Computed values

With GGA-PBE, we obtain for YCrAs2 (space group R-3m) a mass density of 6.00 g/cm^3, a decomposition energy (negative if stable) of 106 meV/atom, a crystal binding energy relative to isolated atoms of 4.34 eV per atom and a N(E_F) of 0.18 per eV per atom. With r2SCAN+rVV10, we obtain for Cu2SnBr6 (space group P-1) a mass density of 5.04 g/cm^3 and a crystal binding energy relative to isolated atoms of 2.84 eV per atom. Calculations on simple cubic Sb with r2SCAN+rVV10 yield a total magnetic moment per atom of 0.00 μB per atom. With r²SCAN, we obtain for UNiSi (space group Pnma) a max. atomic moment of 2.01 μ_B, a spontaneous magnetization of 0.00 T, an absolute value of the spin polarization at E_F of 0.0 % and a FM stabilisation energy against the most favourable competing order of -16 meV per magnetic atom. With r2SCAN+rVV10, we obtain for TlHgF3 (space group Pm-3m) a mass density of 8.42 g/cm^3, a decomposition energy (negative if stable) of 67 meV/atom and a crystal binding energy relative to isolated atoms of 2.87 eV per atom. Calculations on KPt3Si (space group Cmcm) with HSE yield a calculated bandgap energy of 0.00 eV. With HSE, we obtain for Zr3Se4S2 (space group C2/m) a calculated direct gap E_g^dir of 1.96 eV. Calculations on LuZr2Ga3 (space group Cmcm) with r²SCAN yield a heat of formation of -0.69 eV per atom. With r²SCAN, we obtain for half-Heusler TiCoSb (space group F-43m) a r2SCAN high-frequency relative permittivity of 18.44. With r²SCAN, we obtain for c-Na3PS4 a volume of 21.2 Å3/atom. When Na3PS4 (P-421c) is measured, the volume is 21.44 Å³/atom (300 K, diffraction). With r²SCAN, we obtain for CaAcV2O6 (space group Imm2) a mass density of 6.64 g/cm^3, a decomposition energy (negative if stable) of -1 meV/atom, a crystal binding energy relative to isolated atoms of 6.36 eV per atom and a N(E_F) of 0.26 per eV per atom. Calculations on Co2V3O10 (space group C2) with r²SCAN yield a heat of formation of -2.06 eV per atom. Calculations on Lu6O7S2 (space group P-3m1) with r²SCAN yield a mass density of 9.42 g/cm^3, a decomposition energy (negative if stable) of 34 meV/atom and a crystal binding energy relative to isolated atoms of 7.01 eV per atom. Calculations on SrYbSc2O5 (space group Cmcm) with GGA-PBE yield a volume of 13.3 Å3/atom. With r2SCAN+rVV10, we obtain for LiF (space group Immm) a K_0 of 31 GPa. Measurements on LiF (NaCl structure, Fm-3m) find a bulk modulus of 67.1 GPa (298 K, adiabatic). With r²SCAN, we obtain for Na3TiSb2 (space group Ibam) a heat of formation of -0.57 eV per atom. Calculations on KPd2As2 (space group I4/mmm) with r²SCAN yield a shear modulus G of 18 GPa and a Young's modulus (Y) of 45 GPa. Calculations on Hf4Os3Ir (space group Im-3m) with GGA-PBE yield a volume of 17.4 Å3/atom. Calculations on NaZr2S4 (space group R-3m) with GGA-PBEsol yield a volume of 20.5 Å3/atom. With r2SCAN+rVV10, we obtain for Cr2OsO6 (space group P4_2/mnm) a mass density of 7.24 g/cm^3, a crystal binding energy relative to isolated atoms of 5.59 eV per atom and a N(E_F) of 0.438 per eV per atom. With r2SCAN+rVV10, we obtain for CuGaSiSe4 (space group I-4) a volume of 22.8 Å3/atom. With r²SCAN, we obtain for Eu2Pd5Au (space group P4/mmm) (remark: the magnetic order is undecided) a max. atomic moment of 6.54 μ_B, a spontaneous magnetization of 0.00 T, an absolute value of the spin polarization at E_F of 0.0 % and a FM stabilisation energy against the most favourable competing order of -2 meV per magnetic atom. With r²SCAN, we obtain for CaPdIn2 (space group Cmcm) a total magnetic moment per atom of 0.00 μB per atom. Calculations on Li2AuO2 (space group C2/m) with r²SCAN yield a mass density of 7.09 g/cm^3, a decomposition energy (negative if stable) of 61 meV/atom and a crystal binding energy relative to isolated atoms of 3.79 eV per atom.